Q: What does r2SCAN give for SiO2 (I4/mmm)?
A: The average electron effective mass is 0.61 m_e.
In the lab, SiO2 (amorphous) shows an electron mass of 0.5 m_e (film, tunnelling effective mass, thermally grown thin oxide, Fowler-Nordheim tunnelling).

Task: estimate the PBEsol result for C15 LaPt2.
Answer: mean atomic volume 19 Å³ per atom
In the lab, it shows a volume of 19.43 Å³/atom (diffraction).

Q: What does PET-OMat-S (machine-learned potential) give for intermetallic Co10Rh5Ni (No. 6)?
A: The mean atomic volume is 12 Å³ per atom.

Task: estimate the MACE-MPA-0 (machine-learned potential) result for NiPb2Se2Te (No. 156) (remark: doubtful: it relaxed to a cell whose proportions differ from the given one's by over 8%).
Answer: bulk modulus K 51 GPa

Task: estimate the PBEsol result for Ga5AlAs6 (gallium aluminum arsenide) (No. 6).
Answer: ρ 5.019 g/cm³, average nearest-neighbor distance ⟨dNN⟩ 2.452 angstrom, lattice parameter a 6.939 angstrom, cell parameter along the b axis 4.010 angstrom, unit-cell parameter c 9.813 angstrom and β (conventional cell) 90.03 degrees

Task: estimate the rev-vdW-DF2 result for BiGeSbTe4 (No. 160) (+1.6% uniaxial strain along [1-100], other dimensions held) (remark: doubtful).
Answer: density of states N(E) averaged over approximately EF ± 0.2 eV 0.173 states/eV per atom

Q: What does PBEsol give for rock-salt mercury sulfide (No. 225) (remark: doubtful)?
A: The mean atomic volume is 20 Å³ per atom.
In the lab, HgS (F-43m) shows a volume of 25.05 Å³/atom (diffraction).

Q: What does PBE give for Co4N (Pm-3m)?
A: The net spin moment is 1.3 μB per atom.

Task: estimate the PBE result for rock-salt GeC (Fm-3m) (remark: doubtful: it includes the strain energy of another functional's geometry).
Answer: formation energy per atom 1.2 eV/atom

Q: What does r2SCAN give for LiMo3O4 (lithium molybdenum oxide) (No. 65) (at 20 GPa)?
A: The density of states N(E) averaged over approximately EF ± 0.2 eV is 0.390 states/eV per atom.

Q: What does PET-OMAD-S (machine-learned potential) give for ScGaN2 (scandium gallium nitride) (No. 166) (on the lattice of ScInN2)?
A: The single-crystal elastic constant C11 is 251.9 GPa, the single-crystal elastic constant C12 is 68.93 GPa, the single-crystal elastic constant C13 is 11.57 GPa, the single-crystal elastic constant C33 is 287.5 GPa and the single-crystal elastic constant C44 is 21.00 GPa.

Task: estimate the PBEsol result for MgCd4O5 (Cm) (+1% uniaxial strain along [010]).
Answer: lattice parameter a 11.62 angstrom, cell parameter along the b axis 3.514 angstrom, unit-cell parameter c 8.583 angstrom, ρ 6.059 g/cm³, average nearest-neighbor distance ⟨dNN⟩ 2.102 angstrom and shortest O–neighbor distance in the first coordination shell 1.972 angstrom

Q: What does PBE give for Rb2Pd3Te4 (rubidium palladium telluride) (No. 70) (+1% uniaxial strain along [100])?
A: The reciprocal of the direction-averaged inverse hole effective mass is 0.753 m_e, the E_strain is 0.193 meV atom⁻¹ and the uniaxial normal stress (compression negative) is 0.189 GPa.

Q: What does PBE give for cubic perovskite strontium zirconate?
A: The average electron effective mass is 0.51 m_e.

Task: estimate the PET-OMat-S (machine-learned potential) result for In2FeF4 (I4/mmm) (remark: doubtful: it relaxed to a cell whose proportions differ from the given one's by over 8%).
Answer: mean atomic volume 18 Å³ per atom

Task: estimate the PBEsol result for gamma′-AlCo3.
Answer: net spin moment 1.0 μB per atom

Q: What does MACE-MPA-0 (machine-learned potential) give for C3Ge2Si3Sn2 (No. 160)?
A: The formation energy per atom is 0.3 eV/atom.

Task: estimate the PBEsol result for CHf3N2 (No. 12).
Answer: mean atomic volume 12 Å³ per atom

Task: estimate the PBE result for In2GaAs3 (indium gallium arsenide) (No. 156).
Answer: mean atomic volume 28 Å³ per atom

Q: What does PBEsol give for CdFMgN (No. 156) (+3% biaxial strain in the (0001) plane)?
A: The strain component in the direction normal to (0001) is -3.546 %.

Q: What does PBEsol give for sodium indate (No. 166) (-2% uniaxial strain along [11-20])?
A: The E_strain is 3.215 meV atom⁻¹ and the uniaxial normal stress (compression negative) is -3.997 GPa.

Q: What does Buckingham (force field) give for rutile (titanium dioxide) (+0.75% biaxial strain in the (001) plane)?
A: The mean atomic volume is 10 Å³ per atom.
Experimentally, unstrained TiO2 (P42/mnm) has a volume of 10.39 Å³/atom (300 K, diffraction).

Q: What does PBE give for sodium gallate (No. 123)?
A: The mean atomic volume is 10 Å³ per atom.
As measured, NaGaO2 (Pna21) has a volume of 13.12 Å³/atom (diffraction).

Q: What does rev-vdW-DF2 give for Mo3O5Se4 (Amm2)?
A: The mean atomic volume is 21 Å³ per atom.